We ran PBE on MgNiO$_{2}$ (space group R$\bar{3}$m) and found that its largest local magnetic moment (spin contribution) is 1.581 μ_B.

We ran LDA on As$_{2}$Te (space group P4/nmm) and found that its formation energy per atom is 0.06 eV/atom.

We ran PET-MAD-S 1.6 (machine-learned potential) on RuAl (space group P213) (on the lattice of RuSi) and found that its lowest Γ-point phonon frequency excluding acoustic modes (imaginary reported as negative) is 117.3 1/cm.

We ran PET-OMat-S (machine-learned potential) on SrGaGeH (space group P3m1) and found that its lowest Γ-point phonon frequency excluding acoustic modes (imaginary reported as negative) is 114.6 1/cm.

We ran PBE on CaZn$_{2}$Ga$_{2}$ (space group P4/nmm) and found that its formation energy per atom is -0.34 eV/atom.

We ran PET-OMat-S (machine-learned potential) on ordered MnSe$_{0.5}$Te$_{0.5}$ (space group P$\bar{6}$m2) and found that its V/N is 21.2 Å³/atom.

We ran PBEsol on Sr2HfTiO6 (space group Amm2) and found that its Voigt–Reuss–Hill shear modulus is 84.81 GPa, its isotropic Young's modulus in the Voigt–Reuss–Hill (VRH) scheme is 214.6 GPa, its Poisson's ratio (Hill) is 0.265, its longitudinal sound velocity v$_{l}$ (polycrystalline) is 6.448 km s⁻¹ and its transverse acoustic velocity v$_{T}$ in polycrystalline form is 3.645 km s⁻¹.

When ordered Mg$_{0.375}$Zn$_{0.625}$S (space group Pm) is calculated with LDA, the V/N is 19.8 Å³/atom.

We ran PBEsol on ordered SrZr$_{0.5}$Ti$_{0.5}$O$_{3}$ (space group Amm2) and found that its largest Sr–ligand distance in the first coordination shell is 3.182 Å.

We ran PBE+U on Li$_{3}$TmV$_{4}$O$_{12}$ (space group P1) and found that its V/N is 10.0 Å³/atom.

We ran AM05 on barium monoferrite (BaFe$_{2}$S$_{4}$) (space group I4/m) (under biaxial strain of +2.4% in the (001) plane) and found that its calculated bandgap is 0.40 eV.

When Ba2PbZrO6 (space group P4/mmm) is calculated with HSE06@PBE, the calculated minimum vertical band gap is 3.407 eV.

When ordered Hf$_{0.5}$Ti$_{0.5}$Si$_{2}$ (space group Amm2) (ε_[100] = -0.75%, uniaxial) is calculated with LDA (VWN), the N(E) within ~0.2 eV of E$_{F}$ is 0.242 states/eV per atom.

We ran HSE06 on 6H-CdI2 (space group P3m1) and found that its calculated bandgap is 3.08 eV. In experiments on CdI2 (hexagonal), the band gap is 3.47 eV.

When Ge$_{4}$SiC$_{3}$ (space group P3m1) (at 1.5 GPa) is calculated with AM05, the calculated bandgap is 0.00 eV.

When HfMoZrNbO$_{8}$ (space group P2) is calculated with PBEsol, the average distance from the Nb site to its 6 nearest neighbors is 2.002 Å.

When S$_{2}$MoO$_{9}$ (space group P4/mmm) is calculated with PBE, the N(E) within ~0.4 eV of E$_{F}$ is 0.340 states/eV per atom.

When Co$_{3}$Pd$_{4}$Ni$_{3}$ (space group Cm) (ε_[100] = -1.6%, uniaxial) is calculated with PBEsol, the unit-cell parameter a is 15.56 Å, the cell parameter along the b axis is 2.630 Å, the lattice constant c is 6.157 Å, the crystallographic density D$_{x}$ is 10.57 g cm⁻³, the average nearest-neighbor distance ⟨d$_{NN}$⟩ is 2.481 Å and the minimum first-shell distance around Ni is 2.406 Å.

When In2GaAlN4 (space group P3m1) (-0.5% biaxial strain in the (0001) plane) is calculated with PBEsol, the (0001) out-of-plane strain is 0.319 %.

When face-centered cubic Ni is calculated with PBE, the N(E) within ~0.2 eV of E$_{F}$ is 1.596 states/eV per atom, the average electron speed at the Fermi level is 2.924 10⁵ m/s, the spin polarisation near the Fermi level is -78.57 %, the largest local magnetic moment (spin contribution) is 0.650 μ_B, the Voigt–Reuss–Hill shear modulus is 94.88 GPa and the isotropic Young's modulus in the Voigt–Reuss–Hill (VRH) scheme is 245.5 GPa. In experiments on Ni (Fm-3m), the ordered moment is 0.6 μB (for Ni, reduced to saturation at 0 K), the shear modulus is 77 GPa and the Young's modulus is 200 GPa (annealed).

We ran PBE+D3(BJ) on ordered Hf$_{0.5}$Zr$_{0.5}$F$_{4}$ (space group P2) and found that its V/N is 12.4 Å³/atom.

We ran PBEsol on ordered SnGe$_{0.5}$Si$_{1.5}$As$_{4}$ (space group Pm) and found that its formation energy per atom is 0.13 eV/atom.

When TiTaSi$_{2}$ (space group Pmmm) is calculated with PBE, the lowest Γ-point phonon frequency excluding acoustic modes (imaginary reported as negative) is -53.23 1/cm.

We ran HSE06@PBE on α-quartz SiO$_{2}$ (under biaxial strain of -1.2% in the (0001) plane) and found that its calculated bandgap is 7.59 eV. Experiment gives unstrained SiO2 (quartz, P3121) a band gap of 9.0 eV (approximate).